Na₄Br₃Cl (#221)
functional: LDA
hole mass (harmonic mean over directions): 0.976 m_e

In₄N₃As (#25), at p = 5 GPa
functional: GGA-PBEsol
longest distance from In to its first shell of neighbours: 2.180 Å
change in volume: -4.243 %

Be₄I₅Br₃ (#1)
functional: r²SCAN+D3(BJ)
volume: 32.0 Å³/atom

Ag₂SeP (#166), at p = 5 GPa
functional: GGA-PBEsol
lattice constant a: 3.745 Å
lattice constant c: 17.30 Å
density: 7.721 g/cm³
mean distance to the nearest neighbour: 2.566 Å
shortest distance from P to its first shell of neighbours: 2.531 Å
longest distance from P to its first shell of neighbours: 2.531 Å

lutetium bismuth aluminum oxide LuBiAl₂O₆ (#123)
functional: SevenNet-0 (machine-learned potential)
remark: without LO-TO splitting
top optical phonon: 791 cm-1

hafnium telluride HfTe₂, ultrathin sheet
functional: HSEsol
remark: doubtful: so small a gap may close between the k-points
calculated band gap: 0.08 eV

CeNi2As2 (I4/mmm)
functional: PW91
calculated band gap: 0.00 eV

vanadium oxide V₂O₅ (#10), at p = 5 GPa
functional: PBE+U
calculated band gap: 1.67 eV
expt.: V2O5 (orthorhombic layered (Pmmn)) at ambient pressure: optical gap = 2.38 eV (optical reflectance)

Ti5Nb (Pmm2), -1% biaxial strain in the (001) plane
functional: GGA-PBE
volume: 17.2 Å³/atom

GeSi₅ (#12), -1% axial strain in the [010] direction
functional: PET-OMAD-S (machine-learned potential)
energy relative to the unstrained cell: 0.891 meV/atom
uniaxial stress, positive in tension: -1.361 GPa

magnesium zinc oxide Mg₃ZnO₄ (#44), uniaxial ε_[100] = +2%, ε⊥ = 0
functional: HSE06@PBE
calculated smallest direct gap: 4.208 eV

wurtzite BAs (P63mc)
functional: HSE06+D3(BJ)
calculated band gap: 1.82 eV
expt.: BAs (F-43m): band gap = 1.8 eV (approximate value)

Pd-Zn-Al compound PdZnAl₄ (#97), (100) biaxial strain, ε = +2.4%
functional: AM05
calculated band gap: 0.00 eV

spinel Y₂CdS₄
functional: LDA
volume: 24.0 Å³/atom

zinc tin chloride ZnSnCl₆, ultrathin sheet
functional: r²SCAN
ionization energy: 8.27 eV

Au-Ag-Sn compound AuAg₂Sn (#225)
functional: SCAN
volume: 18.8 Å³/atom